Volume: theory against experiment

dioptase (CuSiO3·H2O): experiment: 9.92 Å³/atom (diffraction); 9.34 Å³/atom (diffraction); 9.99 Å³/atom (diffraction) | calculated: PBE0 9.98 Å³/atom; B3LYP 10.23 Å³/atom; DFT (LDA) 9.48 Å³/atom; LAK 10.08 Å³/atom; DFT-HSE06 10 Å³/atom
Zn2VO(PO4)2 (I4cm): experiment: 12.85 Å³/atom (293 K, diffraction) | calculated: r²SCAN+U+rVV10 12.67 Å³/atom; r²SCAN+U 12.86 Å³/atom; PBE+U 13.47 Å³/atom
BaNd2CoS5 (I4/mcm): experiment: 22.99 Å³/atom (diffraction); 22.71 Å³/atom (diffraction) | calculated: DFT-r2SCAN 23.33 Å³/atom
RbBaScSi3O9 (P21/c): experiment: 14.05 Å³/atom (diffraction) | calculated: DFT-r2SCAN 14.1 Å³/atom
KAgF3 (Pnma): experiment: 16.09 Å³/atom (293 K, diffraction) | calculated: DFT-PBEsol 15.76 Å³/atom; DFT-r2SCAN 16.01 Å³/atom; PET-MAD-S 1.6 (machine-learned potential) 15.88 Å³/atom; DFT-HSE06 16.63 Å³/atom; DFT-PBE 16.92 Å³/atom
C3H3F3LiNO3S (P21/c): experiment: 12.71 Å³/atom (173 K, diffraction) | calculated: r²SCAN+rVV10 11.68 Å³/atom
RbEr2Cu3S5 (Cmcm): experiment: 20.28 Å³/atom (diffraction) | calculated: DFT-r2SCAN 20.14 Å³/atom
C12N2Br2F8 (C2/c): experiment: 14.14 Å³/atom (150 K, diffraction); 14.11 Å³/atom (100 K, diffraction) | calculated: r²SCAN+rVV10 13.51 Å³/atom
Fe2P2O7 (P21/c): experiment: 11.11 Å³/atom (298 K, diffraction) | calculated: r²SCAN+U 11.31 Å³/atom; MACE-MPA-0 (machine-learned potential) 11.76 Å³/atom; DFT-PBEsol 11.12 Å³/atom
C2H12N6O6S2Zn (Fdd2): experiment: 10.60 Å³/atom (293 K, diffraction) | calculated: r²SCAN+rVV10 10.38 Å³/atom
C4H2N10O7 (Pc): experiment: 10.80 Å³/atom (173 K, diffraction) | calculated: rVV10 10.76 Å³/atom; PET-OMAD-S+D3(BJ) (machine-learned potential) 10.93 Å³/atom
CsTmSiS4 (P212121): experiment: 26.38 Å³/atom (diffraction) | calculated: DFT-r2SCAN 26.69 Å³/atom; DFT-HSE06 26.95 Å³/atom; r²SCAN+rVV10 25.9 Å³/atom
BaSn2S3 (P21/m): experiment: 26.70 Å³/atom (diffraction) | calculated: r²SCAN+rVV10 26.92 Å³/atom
solid hydrogen peroxide (HO): experiment: 8.24 Å³/atom (diffraction) | calculated: PET-OMat-S+D3(BJ) (machine-learned potential) 7.78 Å³/atom; r²SCAN+D3(BJ) 7.41 Å³/atom; DFT-r2SCAN 7.6 Å³/atom; rVV10 7.602 Å³/atom; DFT (LDA) 6.292 Å³/atom
alpha-La(IO3)3: experiment: 15.54 Å³/atom (diffraction) | calculated: DFT-r2SCAN 15.64 Å³/atom
C8H6Cl2LiN2O5 (P-1): experiment: 12.33 Å³/atom (293 K, diffraction); 12.07 Å³/atom (120 K, diffraction) | calculated: r²SCAN+rVV10 11.61 Å³/atom